r2SCAN+D4 predicts that YTe₅ in #63 has a shear modulus of 7 GPa and a Young's modulus of 20 GPa. DFT (r2SCAN) gives powellite (CaMoO₄) a computed Kane energy of the transition across the least direct gap of 0.00 eV and a computed height of the onset of absorption above the band gap of 0.29 eV. TASK predicts that ordered CdGeAs₀.₅P₁.₅ in #5 has a computed excess of the least direct gap over the band gap in TASK of 0.00 eV. r2SCAN+rVV10 predicts that Er₅Al in #189 has a shear modulus of 25 GPa and a Young's modulus of 64 GPa. DFT (r2SCAN) gives Mn₃AlC in #221 a net magnetic moment of 0.00 μB/atom. When it is measured, the saturation moment per atom is 0.75 μB (cubic perovskite). perturbation theory (r2SCAN) predicts that chalcopyrite CuGaTe₂ in #122 (temperature: 600, bands: hse06, carriers: holes, doping: 19) has an electronic permittivity, as AMSET was given it of 11.7. perturbation theory (r2SCAN) predicts that Al₂SiSe in #122 has an electronic permittivity, as AMSET was given it of 8.9. r2SCAN+DMFT at 600 K with a fixed double counting, paramagnetic, with an assumed rate for phonons predicts that GdCo2Ge2 in I4/mmm (remark: with mostly assumed scattering) has a resistivity at 600 K by DMFT of 45.3 μΩ cm and a paramagnet's Seebeck coefficient at 600 K by DMFT of 31 μV/K. DFT (r2SCAN) predicts that a CaTh₄Bi₅(105) slab in #71 has a work function of 3.57 eV. DFT (LDA) predicts that Zr₂Co₃Ga in #194 (compare: mixture) has a computed band gap in LDA of 0.00 eV. DFT (r2SCAN) predicts that MgZr₄O₉ in #12 has a free path beyond which half of the heat is carried at 300 K by the Boltzmann equation in r2SCAN of 23.3 nm, a mean lattice thermal conductivity with one isotope of each element at 300 K by the Boltzmann equation in r2SCAN of 6.58 W/(m K) and a share of the heat-carrying phonons' scattering that is by four-phonon collisions at 300 K by the Boltzmann equation in r2SCAN of 4.4 %. G₀W₀@r2SCAN gives Sr₃Al₃TaSi₂O₁₄ in #150 a complexity factor of the holes by G0W0 of 4.9, a hole mass by G0W0, in the lightest direction of 0.99 mₑ, a hole mass by G0W0, in the heaviest direction of 33.55 mₑ, an assured complexity factor of the holes by G0W0 of 4.3 and an assured density-of-states mass of the holes by G0W0 of 6.12 mₑ. DFT (r2SCAN) gives LaGa₂H₂ in #164 a net magnetic moment of 0.00 μB/atom. DFT (r2SCAN) predicts that a CaCo₂Ge₂(116) slab in #139 has a surface energy of 1.26 J/m2. Boltzmann equation in r2SCAN predicts that wolframite-type InTaO₄ has a share of the lattice thermal conductivity that is tunnelling between modes at 300 K by the Boltzmann equation in r2SCAN of 3.00 %, a ratio of the best direction's lattice thermal conductivity to the worst's at 300 K by the Boltzmann equation in r2SCAN of 1.68, a lattice thermal conductivity in its worst direction at 300 K by the Boltzmann equation in r2SCAN of 9.54 W/(m K), a mean width of the phonons, as a share of their frequency, at 300 K by the Boltzmann equation in r2SCAN of 1.40 %, a mean lattice thermal conductivity at 300 K by the Boltzmann equation in r2SCAN of 12.75 W/(m K) and a mean lattice thermal conductivity in r2SCAN at 300 K in grains of 20 nm of 4.8 W/(m K). r2SCAN+rVV10 gives LiMgIn in P63/mmc a volume of 21.4 Å³/atom. DFT (r2SCAN) predicts that Sm₅Pt₂Te₂ in #63 (temperature: 300) has a share of the heat-carrying phonons' scattering that is by four-phonon collisions at 300 K by the Boltzmann equation in r2SCAN of 8.4 %, a free path beyond which half of the heat is carried at 300 K by the Boltzmann equation in r2SCAN of 7.5 nm and a rise in the lattice thermal conductivity in r2SCAN at 300 K with one isotope of each element of 0.86 %. DFT (r2SCAN) predicts that Zr2CS in R-3m has a computed band gap of 0.00 eV. In experiments on Zr2CS (211 MAX phase, hexagonal, P63/mmc), the band gap is 0 eV (metallic, no gap). r2SCAN+rVV10 predicts that Bi₂Sn₃Te₆ in #166 has a density of 7.00 g/cm³, an energy above competing phases of 3 meV/atom and a cohesive energy of 3.05 eV/atom. DFT (r2SCAN) gives MgSnAsP in #24 a lattice thermal conductivity along a at 300 K by the Boltzmann equation in r2SCAN of 12.85 W/(m K), a lattice thermal conductivity along b at 300 K by the Boltzmann equation in r2SCAN of 13.40 W/(m K), a lattice thermal conductivity along c at 300 K by the Boltzmann equation in r2SCAN of 13.89 W/(m K), a free path beyond which half of the heat is carried at 300 K by the Boltzmann equation in r2SCAN of 217.6 nm, a mean lattice thermal conductivity with one isotope of each element at 300 K by the Boltzmann equation in r2SCAN of 13.80 W/(m K) and a share of the heat-carrying phonons' scattering that is by four-phonon collisions at 300 K by the Boltzmann equation in r2SCAN of 8.0 %. DFT (r2SCAN) predicts that Sr₂Mn₃O₈ in #12 has a density of 4.81 g/cm³, an energy above competing phases of 24 meV/atom and a cohesive energy of 5.24 eV/atom. r2SCAN+rVV10 predicts that a MgGa₂SnAs₄(001) slab in #121 has a surface energy of 0.92 J/m2. hybrid DFT (HSE06) predicts that MgZnSi2P4 in I-4 has a net magnetic moment of 0.00 μB/atom. r2SCAN+rVV10 gives ordered Cd₀.₂Zn₀.₈Te₀.₈S₀.₂ in #44 a density of 5.56 g/cm³, an energy above competing phases of 28 meV/atom and a cohesive energy of 2.71 eV/atom. G₀W₀@r2SCAN gives NaSn4Se8 in P-3m1 (start: r²SCAN) a quasiparticle weight Z at the Fermi level by G0W0 from r2SCAN of 0.643, a narrowing of the bands at the Fermi level by G0W0 from r2SCAN of -2 % and an occupied bandwidth by G0W0 from r2SCAN of 0.51 eV. r2SCAN, with independent particles gives La₃HgO in #74 a film's extinction coefficient k at 193 nm of 1.49, a film's refractive index n at 193 nm of 1.13 and a thickness for an optical density of 3 at 193 nm of 75 nm. AMSET (on r2SCAN's bands) predicts that RbScMo₂O₈ in #164 has a mobility of electrons in the photodiode of 8.9 cm²/(V s) and a mobility of holes in the photodiode of 2.6 cm²/(V s). DFT (r2SCAN) predicts that NdPt2B in P6222 has a formation energy of -1.03 eV/atom. DFT-PBEsol predicts that a TaGe(210) slab in #198 has a work function of 4.57 eV. r2SCAN+rVV10, from the Fermi surface predicts that InZr₄Se₈ in #166 has a mean plasma frequency of 1.98 eV. DFT (r2SCAN) predicts that a Sc₂TeO₆(01-11) slab in #150 (remark: may be polar) has a surface energy of 1.35 J/m2. Boltzmann equation in r2SCAN+rVV10 gives AgZnInSe₃ in #8 a share of the lattice thermal conductivity that is tunnelling between modes in r2SCAN with dispersion forces at 300 K of 7.70 %, a ratio of the best direction's lattice thermal conductivity to the worst's at 300 K by the Boltzmann equation in r2SCAN of 1.26, a lattice thermal conductivity in its worst direction at 300 K by the Boltzmann equation in r2SCAN of 1.26 W/(m K), a mean width of the phonons, as a share of their frequency, in r2SCAN with dispersion forces at 300 K of 4.6 % and a mean lattice thermal conductivity at 300 K by the Boltzmann equation in r2SCAN of 1.38 W/(m K).